Simulation summary

Calculations on orthorhombic VMnP2 (Pmn2_1) with r2SCAN meta-GGA yield a current spin polarization along the optimal direction of 0.0 %, a largest altermagnetic band splitting of 0.00 eV, an average AM spin splitting of 0.000 eV and an energy gain of the most stable altermagnetic configuration over the lowest non-altermagnetic one of -24.8 meV per magnetic atom.
Calculations on cubic La3AlI3 (Pm-3m) with r2SCAN meta-GGA yield a G of 21.3 GPa and a Young modulus of 54 GPa.
With r2SCAN meta-GGA, we obtain for Cs2Rb2PtAg2 (I212121) an average volume per atom of 42.5 A^3/atom.
With r2SCAN meta-GGA, we obtain for tetragonal MnCoGa2 (I4/mmm) an average volume per atom of 13.1 A^3/atom. When MnCoGa2 (Fm-3m) is measured, the volume is 12.47 Å³/atom (diffraction).
Calculations on K2SnSeS (Pnma) with r2SCAN meta-GGA yield an E_f of -1.09 eV atom⁻¹.
With r2SCAN meta-GGA, we obtain for orthorhombic CeCo2Ni2Si (Cccm) an E_f of -0.38 eV atom⁻¹.
Calculations on monoclinic TmNi2B2 (C2/c) with DFT (PBE) yield a bulk modulus K of 164 GPa.
With r2SCAN meta-GGA, we obtain for A-site-ordered perovskite BaLaCo2O6 (P4/mmm) a magnetization M of 0.50 μB per atom. In the lab, it shows a saturation moment per atom of 0.3 μB (5 K, SQUID magnetometry).
Calculations on tetragonal BaHo2PdO5 (P4/mbm) with DFT (PBE) yield an average volume per atom of 14.0 A^3/atom. Experimentally, it has a volume of 13.84 Å³/atom (diffraction).
With HSE06 hybrid DFT, we obtain for tetragonal Tl4SBr2 (P4mm) a calculated lowest direct bandgap of 1.93 eV.
Calculations on tetragonal CaCl2 (calcium chloride) (P4_2/nmc) with r2SCAN+rVV10 yield an E_f of -2.77 eV atom⁻¹. Experimentally, CaCl2 (Pnnm) has a formation enthalpy of -798 kJ/mol (298 K).
With r2SCAN meta-GGA, we obtain for α-cadmium orthotellurate an average volume per atom of 12.6 A^3/atom.
Calculations on orthorhombic Mn4O3F2 (Pmma) with r2SCAN+U yield an E_f of -2.27 eV atom⁻¹.
Calculations on Ni3VS4 (C2/m) with r2SCAN meta-GGA yield a spin polarization of the current (negative for minority spin) of 72 %.
Calculations on monoclinic GdS2 (gadolinium disulfide) (P2_1/c) with DFT (PBE) yield an average volume per atom of 20.8 A^3/atom.
Calculations on orthorhombic FrLiMgI4 (Ama2) with r2SCAN meta-GGA yield a crystallographic density Dx of 3.82 g cm⁻³ and a decomposition energy ΔEd (compound minus competing phases) of 19 meV/atom.
Calculations on hexagonal K3TaSe5 (P6_3/m) with r2SCAN+rVV10 yield a magnetization M of 0.00 μB per atom.
Calculations on orthorhombic Mn3Ru2RhSi3 (Amm2) with r2SCAN meta-GGA yield an E_f of -0.60 eV atom⁻¹.
With r2SCAN meta-GGA, we obtain for tetragonal Sr2Ru3Si3 (P4/nmm) an average volume per atom of 21.0 A^3/atom.
Calculations on Re2RuB2 (P63/mmc) with r2SCAN meta-GGA yield a magnetization M of 0.00 μB per atom.
Calculations on cubic Lu3HgC (Pm-3m) with r2SCAN meta-GGA yield a G of 62.4 GPa and a Young modulus of 153 GPa.
With r2SCAN meta-GGA, we obtain for tetragonal MgRhGa (P4/nmm) an average volume per atom of 17.4 A^3/atom.
With DFT (PBE), we obtain for cubic ScMgPt2 (Fm-3m) an average volume per atom of 17.0 A^3/atom.
Calculations on orthorhombic Cs2TlFeO4 (C222_1) with r2SCAN meta-GGA yield a magnetization M of 0.00 μB per atom.
With r2SCAN+D4, we obtain for monoclinic ordered Cd0.5Zn0.5O2H2 (Cc) an E_f of -1.23 eV atom⁻¹.
With r2SCAN meta-GGA, we obtain for cubic ThOsSe (F-43m) a magnetization M of 0.00 μB per atom.
With HSE06 hybrid DFT, we obtain for BaLu2F8 (C2/m) an average volume per atom of 13.7 A^3/atom.
Calculations on orthorhombic CsMnFeS3 (C222_1) with r2SCAN+rVV10 yield a max. atomic moment of 4.14 μ_B, a magnetization of 0.00 T and an E(lowest non-FM order) − E(FM) of -305 meV per magnetic atom.
Calculations on Cs2MgMn2Te4 (P42/nnm) with r2SCAN+rVV10 yield an average volume per atom of 35.3 A^3/atom.
With r2SCAN meta-GGA, we obtain for rhombohedral La5Co3Te4 (R-3m) an average volume per atom of 29.8 A^3/atom.
With r2SCAN meta-GGA, we obtain for orthorhombic CoMnS2 (Pmc2_1) a crystallographic density Dx of 3.76 g cm⁻³, a decomposition energy ΔEd (compound minus competing phases) of 24 meV/atom and a crystal binding energy relative to isolated atoms of 4.26 eV atom⁻¹.
With r2SCAN+rVV10, we obtain for UTaO5 (P2221) an average volume per atom of 14.0 A^3/atom.